DFT results

Formula	Space group	System	Functional	Remark	Result	experimental value
rock-salt lead sulphide	-	-	WC	-	average volume per atom 26.1 Å3/atom	volume = 25.98 Å³/atom (200 K, diffraction)
TiZrTa2Ge2	I4mm, #107	-	PET-MAD-S 1.6 (machine-learned potential)	-	E_f -0.60 eV/atom	-
Ta2NiRh	Pmm2, #25	SL with (m, n) = (1, 1)	hybrid DFT (HSE06)	-	E_f -0.33 eV/atom	-
TiMoS2Se2	P3m1, #156	-	PBEsol+DMFT	-	maximum long-time d-shell magnetic moment in the paramagnetic phase 0.056 μ_B; maximum equal-time d-shell moment 1.755 μ_B; m*/m_band 1.093	-
niobium diboride (NbB2)	R-3m, #166	-	DFT (r2SCAN)	-	E_f -0.69 eV/atom	NbB2 (P6/mmm): formation enthalpy = -251 kJ/mol (298 K)
Cr4Fe2AlGa	Pmmn, #59	SL with (m, n) = (2, 2)	DFT (r2SCAN)	-	average distance between Ga and its 14 nearest neighbours 2.618 Å	-
La2Au2AlInGa4	Pmm2, #25	SL with (m, n) = (2, 2)	DFT (r2SCAN)	-	DOS near E_F (about ±0.4 eV) 0.278 states/eV per atom	-
NiPtO4	P-3m1, #164	SL with (m, n) = (2, 2)	DFT (r2SCAN)	doubtful: it includes the strain energy of another functional's geometry	E_f -0.62 eV/atom	-